Simulation summary

Formula & Symmetry & Case & Functional & Remark & Result & experimental value \\
\hline
ScInSi2O7 & C2, No. 5 & (010) biaxial strain, ε = -2% & DFT (PBEsol) & - & effective mass of electrons 0.53 m_0 & - \\
Be2TeS & P-4m2 & - & PET-OMAD-S+D3(BJ) (machine-learned potential) & - & stiffness matrix element C44 62.01 GPa & - \\
TiTaW6 & Pmmm, No. 47 & (001) biaxial strain, ε = +0.8% & DFT (PBEsol) & - & calculated band gap 0.0 eV & - \\
FeIr2Ni & P4/mmm, No. 123 & - & vdW-DF-C09 & not the ground state & net magnetization 0.8 μB/atom & - \\
TiOHCl & Pmm2, No. 25 & - & DFT (LDA) & - & DOS within ~0.2 eV of EF 0.595 states/eV per atom; Fermi-surface average of vF 1.795 10⁵ m/s; spin polarization around the Fermi energy -20.35 %; highest spin moment of any atom 0.179 μ_B & - \\
vacancy-ordered double perovskite Rb2TiCl6 & Fm-3m & - & DFT (r2SCAN) & - & volume 28 Å³/atom & volume 27.13 Å³/atom (diffraction) \\
ordered Hf0.5Zr0.5WNb & Imm2, No. 44 & same cell size and shape as HfZrW2Mo2 & revTPSS & - & DOS within ~0.2 eV of EF 0.821 states/eV per atom & - \\
Ga3Al2N2Sb3 & Imm2, No. 44 & - & PBE+D3 & - & volume 21 Å³/atom & - \\
V2MoRu & Fm-3m & at 4.5 GPa & DFT (r2SCAN) & - & volume 14 Å³/atom & - \\
CdAl & R-3m, No. 166 & same cell size and shape as MgAl & DFT (PBE) & - & lowest ω_opt(Γ) (< 0 if imaginary) 83.24 cm^-1 & - \\
Ba3Sn2TiO9 & P4/mmm & +1.6% biaxial strain in the (100) plane & rigid-ion Morse (force field) & - & E_strained − E_unstrained 5.673 meV per atom; average in-plane stress (σxx + σyy)/2 (tensile > 0) 4.042 GPa & - \\
RbSn2AsBr2 & P-6m2, No. 187 & - & DFT (PBE) & - & lowest ω_opt(Γ) (< 0 if imaginary) 36.93 cm^-1 & - \\
Sn3CO8 & C2 & - & DFT (PBEsol) & - & volumetric mass density 5.546 g/cm^3; average nearest-neighbor distance ⟨dNN⟩ 1.763 Å; unit cell dimension a 5.903 Å; cell parameter along the b axis 5.716 Å; length of lattice vector c 8.810 Å; lattice parameter β (conventional cell) 91.65 degrees & - \\
KNbSe2 & P63/mmc, No. 194 & (0001) biaxial strain, ε = -2% & GW (G0W0 from PBE) & - & calculated band gap 1.0 eV & - \\
ordered In0.2Ga0.4Al0.4As & Cm, No. 8 & uniaxial strain ε = -1% along [010] & DFT (PBE) & - & effective mass of electrons 0.04 m_0 & - \\
Si2N2O & Cmc21 & +2% uniaxial strain along [100] & PET-OMat-S (machine-learned potential) & - & E_strained − E_unstrained 4.082 meV per atom; applied uniaxial stress (σ > 0 for tension) 5.478 GPa & - \\